LiYVO4 in P-421m / derived from the RPA on the spins' coupling (on r2SCAN+U's orbitals) / EFM − E_AFM for the lowest antiparallel configuration (RPA) 49 meV per magnetic atom
AlSiTe3 in P-31m, no. 162 / r2SCAN / mean atomic volume 30.6 Å^3/atom
Se in R-3 / r2SCAN+rVV10 / ρ_calc 4.82 g/cm3 / cohesion energy 2.68 eV atom⁻¹; vs experiment: density 4.71 g/cm³ (rhombohedral Se6 (cyclohexaselenium), 293 K, X-ray density, X-ray diffraction); Se (P3121): cohesive energy 227.07 kJ/mol (atomisation enthalpy)
CeCoB4 in P4/mmm, no. 123 / r2SCAN / shear modulus G 167.6 GPa / modulus of elasticity 393 GPa
Mn4Ir2Ga2C in P4/mmm, no. 123 / r2SCAN / mean atomic volume 13.6 Å^3/atom
ordered Mg0.6Zn0.4O in R-3m, no. 166 / r2SCAN / net magnetic moment μ 0.00 μB per atom
alpha-NiS, double counting: fixed, bands: r2scan, kelvin: 600 / r2SCAN+DMFT at 600 K with a fixed double counting, paramagnetic / Eg (DMFT, paramagnetic) 0.0 eV / largest long-lived local moment along one axis in paramagnetic DMFT 0.23 μ_B / largest DMFT instantaneous local moment m_inst along the spin quantisation axis 1.10 μ_B; vs experiment: NiS (hexagonal NiAs-type, low-temperature phase, P63/mmc): band gap 0.15 eV (single crystal, optical reflectivity)
Zn5O4 in P1, no. 1 / r2SCAN / ΔHf -1.41 eV atom⁻¹